Calculated properties

In$_{2}$GaAsSb$_{2}$ (P3m1) (+1.5% biaxial strain parallel to (0001)) was studied in SevenNet-0+D3(BJ) (machine-learned potential) (remark: without LO-TO splitting), where its highest-frequency Γ mode without LO–TO splitting equals 199 cm⁻¹.
Mg$_{2}$CdZnTe$_{4}$ (P$\bar{4}$m2) was studied in r²SCAN, where its static dielectric constant equals 8.9.
Within PET-MAD-S 1.6 (machine-learned potential), Mg$_{4}$Al (I4/m) is found to have a lowest zone-centre optic mode frequency (negative when imaginary) of 157.9 cm⁻¹.
Within r2SCAN+SOC, MgYPt$_{2}$ (P4/mmm) is found to have an electronic DOS in a window of about ±0.2 eV centered on the Fermi energy of 0.294 states/eV per atom and an avg. Fermi velocity v$_{F}$ of 7.139 10⁵ m/s.
Within r2SCAN+D3(BJ), LaBrI$_{2}$ (Cmcm) (+1.5% biaxial strain parallel to (010)) is found to have a strain energy of 3.429 meV atom⁻¹ and an avg. in-plane stress (+ = tension) of 0.957 GPa.
Within LDA, CaPd$_{2}$Zn$_{2}$ (I4/mmm) is found to have an electronic DOS in a window of about ±0.2 eV centered on the Fermi energy of 0.354 states/eV per atom.
Ba$_{4}$P$_{2}$FBr (P2/m) was studied in r2SCAN+D4, where its volume equals 33.9 Å3/atom.
Sc2HfInC (P4/mmm) (+1% uniaxial strain along [110]) was studied in LDA+SOC, where its electronic DOS in a window of about ±0.2 eV centered on the Fermi energy equals 0.429 states/eV per atom.
Within DD-r2SCANH, KNaLi$_{2}$Te$_{2}$ (P4mm) is found to have a calculated direct gap E$_{g}$,dir of 3.617 eV.
Within r²SCAN, Na$_{2}$LiTlCl$_{6}$ (Fm$\bar{3}$m) (remark: without LO-TO splitting) is found to have a highest-frequency Γ mode without LO–TO splitting of 301 cm⁻¹.
Within r²SCAN, Na$_{2}$MgZnB$_{2}$N$_{4}$ (C222) is found to have a hole conductivity effective mass (directional harmonic mean) of 1.266 m0 and a highest zone-center phonon frequency of the computed cell of 1729 cm⁻¹.
Within B3PW91, LaBiO$_{2}$Se (I4mm) (using the LaBiO$_{2}$Te cell parameters) is found to have a calculated direct gap E$_{g}$,dir of 2.147 eV.
Within TM, AuIn$_{2}$ (I4/mcm) is found to have an electronic DOS in a window of about ±0.2 eV centered on the Fermi energy of 0.368 states/eV per atom.
Within N12, Rb$_{2}$Mg$_{2}$AsSb (P4mm) is found to have a lowest zone-centre optic mode frequency (negative when imaginary) of 65.51 cm⁻¹.
TiLi (P4/nmm) was studied in GGA-PBEsol, where its volume equals 18.1 Å3/atom.
Sb$_{4}$S$_{3}$SeTe$_{2}$ (R3m) was studied in LDA (remark: doubtful: the gap is so narrow that the bands may be crossed or inverted), where its calculated direct gap E$_{g}$,dir equals 0.260 eV.
Cs4TlI4Cl (I4) (-0.8% uniaxial strain along [100]) was studied in LAK, where its calculated bandgap energy equals 3.97 eV.
SrPtGe3 (I4mm) (+3.6% uniaxial strain along [001], other dimensions held) was studied in HSE, where its lowest zone-centre optic mode frequency (negative when imaginary) equals 89.32 cm⁻¹.
ScGeTe (P4/nmm) was studied in PET-MAD-S 1.6 (machine-learned potential) (remark: without LO-TO splitting), where its highest-frequency Γ mode without LO–TO splitting equals 201 cm⁻¹.
SnCdS2 (R-3m) (on the lattice of SnHgS2) was studied in r²SCAN, where its lowest zone-centre optic mode frequency (negative when imaginary) equals 13.90 cm⁻¹.
alpha-PbO2 (Pbcn) (+2.4% shear strain between [001] and [100]) was studied in GGA-PBEsol (remark: without LO-TO splitting), where its highest-frequency Γ mode without LO–TO splitting equals 598 cm⁻¹. As measured, unstrained PbO2 (P42/mnm) has a highest zone-centre phonon of 653 cm⁻¹ (Raman).
Within HSE, CdTi$_{2}$C (R3m) (remark: without LO-TO splitting) is found to have a highest-frequency Γ mode without LO–TO splitting of 656 cm⁻¹.
TiPtSi (Pnma) was studied in PET-OMAD-S (machine-learned potential) (remark: without LO-TO splitting), where its highest-frequency Γ mode without LO–TO splitting equals 435 cm⁻¹.
Within GGA-PBEsol, M'-type yttrium orthotantalate (sheared by +3% between the [010] and [100] axes) (remark: without LO-TO splitting) is found to have a highest-frequency Γ mode without LO–TO splitting of 802 cm⁻¹. Experiment gives unstrained YTaO4 (M' (modified monoclinic), P2/c) a highest zone-centre phonon of 818 cm⁻¹ (powder, Raman-active modes only, Raman spectroscopy).
MgHgSn2P4 (I-4) was studied in LDA, where its m$_{e}$* equals 0.06 m0.
strontium zincate (Cmcm) was studied in r²SCAN, where its ΔH$_{f}$ equals -2.35 eV per atom.
Within MACE-MPA-0 (machine-learned potential), Sc$_{3}$Pd$_{2}$Ni (P4/mmm) (under uniaxial strain of -1% in the [110] direction) (remark: without LO-TO splitting) is found to have a highest-frequency Γ mode without LO–TO splitting of 213 cm⁻¹.
Ba$_{2}$InO$_{3}$F (P4/nmm) (+2% biaxial strain parallel to (001)) was studied in r²SCAN (remark: without LO-TO splitting), where its highest-frequency Γ mode without LO–TO splitting equals 572 cm⁻¹.
CaZnO2 (P4/mmm) was studied in optB88-vdW+U, where its lowest zone-centre optic mode frequency (negative when imaginary) equals -231.1 cm⁻¹.
Within PET-OMat-S (machine-learned potential), MgZr$_{6}$Al (P4/mmm) is found to have a ΔH$_{f}$ of -0.14 eV per atom.
wurtzite indium mononitride (P6$_{3}$mc) was studied in PET-OMAD-S (machine-learned potential), where its shear modulus (VRH average) equals 48.52 GPa, its VRH Young's modulus equals 129.3 GPa, its ν$_{H}$ equals 0.333, its speed of sound (longitudinal, polycrystalline) equals 5.305 km s⁻¹, its shear sound speed (polycrystalline) equals 2.654 km s⁻¹ and its Debye temperature (elastic) equals 355.3 K. Experiment gives it a Debye temperature of 660 K (298 K).
AlPd$_{2}$Cu (Fm$\bar{3}$m) was studied in PBEsol+SOC, where its electronic DOS in a window of about ±0.2 eV centered on the Fermi energy equals 0.427 states/eV per atom.